Calculated properties

Al₁₃Os₄ (C2/m, #12), -0.75% [100] uniaxial strain / DFT-PBE / lattice constant a 17.58 Å / lattice constant b 4.250 Å / lattice constant c 7.820 Å / density 7.011 g/cm³ / mean distance to the nearest neighbour 2.557 Å / shortest distance from Al to its first shell of neighbours 2.466 Å
Pt₄GeSi₃ (Pm, #6) / r2SCAN+rVV10 / density of states within about 0.2 eV of the Fermi level 0.223 states/eV per atom
Al₂AsSb (P3m1, #156) / DFT-PBE / electron effective mass 0.11 electron masses
BaSrZrTiO₆ (F-43m, #216), (001) biaxial strain, ε∥ = +2%, ε⊥ = 0 / DFT-r2SCAN / energy relative to the unstrained cell 12.76 meV/atom / mean in-plane stress, positive in tension 7.573 GPa
Co₂Pd₅Cu₂₁ (P4/mmm, #123) / DFT-PBE / magnetic moment 0.10 μB per atom
Ga4PAsSb2 (I-4), on the lattice of In4PAsSb2 / MACE-MPA-0 (machine-learned potential) / lowest optical phonon at the zone centre (negative if imaginary) 73.49 cm⁻¹
Fe₂PtPd (P4/mmm, #123), (100) biaxial strain, ε∥ = -3%, ε⊥ = 0 / optB86b-vdW / magnetic moment 1.59 μB per atom
RuPd₃ (P-6m2, #187), pressurized to 2 GPa / DFT (LDA) / volume 13.8 Å³ per atom
α-Al2O3 (R-3c), -3.6% biaxial strain in the (0001) plane / optB88-vdW / hole mass (harmonic mean over directions) 1.208 m_e / energy relative to the unstrained cell 39.80 meV/atom / mean in-plane stress, positive in tension -21.17 GPa
rutile IrO₂ / DFT (LDA) / density of states within about 0.2 eV of the Fermi level 0.444 states/eV per atom
V₂WO₈ (Cm, #8) / PBE+U / lattice constant a 19.44 Å / lattice constant b 3.772 Å / lattice constant c 3.997 Å / β of the conventional cell 90.10 °
Ni2PdIn3 (Cmmm) / DFT (LDA) / density of states within about 0.2 eV of the Fermi level 0.504 states/eV per atom
full-Heusler MnNi₂Ge, +1.5% [001] uniaxial strain / PET-OMat-S (machine-learned potential) / volume 12.1 Å³ per atom
NbTaSi2 (P4/mmm), on the lattice of HfTaSi2 / DFT-r2SCAN / density of states within about 0.2 eV of the Fermi level 0.620 states/eV per atom / mean Fermi velocity 5.726 10⁵ m/s / shear modulus (Hill average) 66.41 GPa / Young's modulus (Hill average) 170.2 GPa / elastic constant C11 212.4 GPa / elastic constant C12 132.4 GPa
InGa₄AlN₆ (Cm, #8) / DFT-PBE / formation energy -0.44 eV per atom
Pb2HfTiO6 (P4/mmm) / DFT-r2SCAN (remark: doubtful) / electron effective mass 0.79 electron masses
Cd2MoSiO6 (Fm-3m) / MACE-MPA-0 (machine-learned potential) / bulk modulus 196 GPa
BeGeAs₂ (R3m, #160) / DFT-PBE / volume 20.4 Å³ per atom
ZrNBr (Pmmn), +1.6% biaxial strain in the (001) plane, other dimensions held / r2SCAN+D3(BJ) / energy relative to the unstrained cell 6.884 meV/atom / mean in-plane stress, positive in tension 3.260 GPa
Pt₂Ge (P6₃/mmc, #194) / SCAN / density of states within about 0.2 eV of the Fermi level 0.438 states/eV per atom
As₂SeTe₂, two-dimensional crystal, with the lattice vectors of Sb₂SeTe₂ / DFT-PBEsol (remark: doubtful: the gap is so narrow that the bands may be crossed or inverted) / calculated band gap 0.11 eV
Sn₃S₂Se (P-3m1, #164) / PET-OMat-S (machine-learned potential) / volume 25.9 Å³ per atom
Pb2NbSnO6 (P4/mmm) / DFT-PBE / density 8.485 g/cm³ / mean distance to the nearest neighbour 2.206 Å / lattice constant a 4.132 Å / lattice constant c 8.276 Å / mean distance from the Nb site to its 6 nearest neighbours 2.037 Å
Li₃N (P6/mmm, #191), +1% [0001] uniaxial strain / DFT-r2SCAN / volume 11.2 Å³ per atom; vs observed: unstrained Li3N (P6/mmm): volume = 11.36 Å³/atom (diffraction)
Ag3Cu3Al2 (R-3m), -1.2% biaxial strain in the (0001) plane / MACE-MPA-0 (machine-learned potential) / energy relative to the unstrained cell 2.882 meV/atom / mean in-plane stress, positive in tension -2.628 GPa
Sn₃TiS₅Se₃ (P3m1, #156) / rVV10 / calculated band gap 0.30 eV
Y₂Pd₂SiTe (R3m, #160) / DFT-PBEsol (remark: doubtful: the gap is so narrow that the bands may be inverted) / hole mass (harmonic mean over directions) 0.220 m_e
SiO₂ (C2, #5) / GLLB-SC / electron effective mass 0.64 electron masses; vs observed: SiO2 (amorphous): electron mass = 0.5 m_e (film, tunnelling effective mass, thermally grown thin oxide, Fowler-Nordheim tunnelling)
SnSSe, sheet / PBE+SOC / electron effective mass 0.36 electron masses
LuInGa2O6 (P-3m1) / DFT-HSE06 / calculated band gap 3.61 eV
TaWCo₆ (P4/mmm, #123) / DFT-PBE / lattice constant a 3.613 Å / lattice constant c 7.227 Å / density 12.64 g/cm³ / mean distance to the nearest neighbour 2.532 Å / shortest distance from Ta to its first shell of neighbours 2.555 Å / longest distance from Ta to its first shell of neighbours 2.586 Å
Mg₄As₂O₉ (P-3c1, #165) / PET-MAD-S 1.6 (machine-learned potential) / volume 9.8 Å³ per atom